DFT results

Lu₅GaTe₄(312̄) (No. 12) was studied in r2SCAN, where its r2SCAN molecular adsorption energy of NH₃ equals -1.16 eV.
As measured, CrSi2 (P6422) has a volume of 12.02 Å³/atom (diffraction). Within LDA, CrSi2 (I4/mmm) is found to have a mean atomic volume of 11.4 Å^3/atom.
Within r2SCAN, a neutral S monovacancy (VS) in Sr₇Ge₂S₆ (No. 42) (S-rich) is found to have a formation energy E_f of 4.92 eV.
Sr₃₉LaCu₁₅CdO₆₄ (No. 1) was studied in r2SCAN+U, where its theoretical E_gap equals 0.65 eV.
Within r2SCAN, LaMoSbO₆ (No. 113) is found to have a mean atomic volume of 15.8 Å^3/atom.
In2TeO5 (Pnma) was studied in r2SCAN, where its mean atomic volume equals 12.8 Å^3/atom.
Within a learned potential, on a structure that the potential relaxed and DFT didn't, LiGeAs (R-3m) is found to have a volume of the MLFF-optimized structure without DFT optimization of 18.62 Å^3/atom, a formation energy from a machine-learning potential on its own relaxed structure without DFT relaxation of -0.288 eV per atom and a ML-potential decomposition energy (negative if stable, structure relaxed by the potential and not by DFT) of 108 meV atom⁻¹.
Ti₃Os₄Si (No. 229) was studied in r2SCAN, where its density ρ equals 13.77 g/cm³, its energy relative to competing phases equals 11 meV atom⁻¹, its cohesive energy Ec equals 7.14 eV per atom and its total density of states (TDOS) at EF equals 0.07 per eV per atom.